K2AgVS4 (Fddd), on the r2SCAN+rVV10 structure; DD-RSH-CAM with spin-orbit coupling; theoretical lowest direct bandgap: 3.47 eV
Na6Si3OS8 (P21/c); HSEsol; theoretical lowest direct bandgap: 4.65 eV
tetragonal scheelite bismuth vanadate, with r2SCAN cell and atomic positions; CAM-B3LYP; theoretical lowest direct bandgap: 6.25 eV
cadmium chloride (R-3m); HSE; theoretical lowest direct bandgap: 5.15 eV; vs observed: band gap 6.4 eV (single crystal, near-normal-incidence reflectance)
GeK4P4S12 (C2/c), r2SCAN+rVV10 optimized structure; HSE06 with spin-orbit coupling; theoretical lowest direct bandgap: 3.22 eV
In2Na2S6Si (Cc), with r2SCAN cell and atomic positions; G0W0 from PBE; theoretical lowest direct bandgap: 3.88 eV; vs observed: band gap 3.27 eV (monoclinic)
dolomite calcium magnesium carbonate; HSE; theoretical lowest direct bandgap: 7.71 eV
SbTeI (C2/m), on the r2SCAN+rVV10 structure; B3LYP (remark: it relaxed far from the starting structure); theoretical lowest direct bandgap: 2.01 eV
calcite-type FeBO3 (R-3c), on the r2SCAN+U structure; PBE0; theoretical lowest direct bandgap: 4.44 eV
B6BrK3O10 (R3m), with r2SCAN cell and atomic positions; QSGW; theoretical lowest direct bandgap: 9.61 eV
Cs2Sb (Pnma); PBE0; theoretical lowest direct bandgap: 1.36 eV
pretulite (scandium phosphate); DFT-LDA; theoretical lowest direct bandgap: 5.10 eV
Ru2TiSi (Fm-3m); HSEsol; theoretical lowest direct bandgap: 1.29 eV
enargite-type copper thiophosphate, with r2SCAN cell and atomic positions; PBE0; theoretical lowest direct bandgap: 3.04 eV
galena (lead sulfide), r2SCAN+rVV10 optimized structure; mBJ; theoretical lowest direct bandgap: 1.04 eV; vs observed: smallest direct gap 0.41 eV (rocksalt, 300 K, direct)
alpha-Zn3P2 (P42/nmc), on the r2SCAN structure; DD-r2SCANH with spin-orbit coupling; theoretical lowest direct bandgap: 1.13 eV; vs observed: band gap 1.5 eV
Cl2NbS2 (C2/m), r2SCAN+rVV10 optimized structure; CAM-B3LYP; theoretical lowest direct bandgap: 5.35 eV
copper metaborate (I-42d); r²SCAN; theoretical lowest direct bandgap: 1.45 eV; vs observed: optical gap 4.0 eV (roughly, the edge of charge-transfer absorption, at an unstated temperature)
lead tetraborate (Pmn21); rev-vdW-DF2; theoretical lowest direct bandgap: 4.89 eV
CaO11Ta4 (P6322), with r2SCAN cell and atomic positions; G0W0 from r2SCAN; theoretical lowest direct bandgap: 5.57 eV; vs observed: band gap 4.4 eV (powder)
willemite-type zinc germanate, with r2SCAN cell and atomic positions; G0W0 from HSE06; theoretical lowest direct bandgap: 5.45 eV; vs observed: band gap 4.6 eV (willemite)
Cu2O2Pb (C2/c); HSE06, corrected for spin-orbit coupling; theoretical lowest direct bandgap: 1.81 eV; vs observed: band gap 1.7 eV (powder, optical measurement)
mercuric sulfate (Pmn21); PBE+D3; theoretical lowest direct bandgap: 1.79 eV
rhombohedral antimony telluride (R-3m); BEEF-vdW; theoretical lowest direct bandgap: 0.45 eV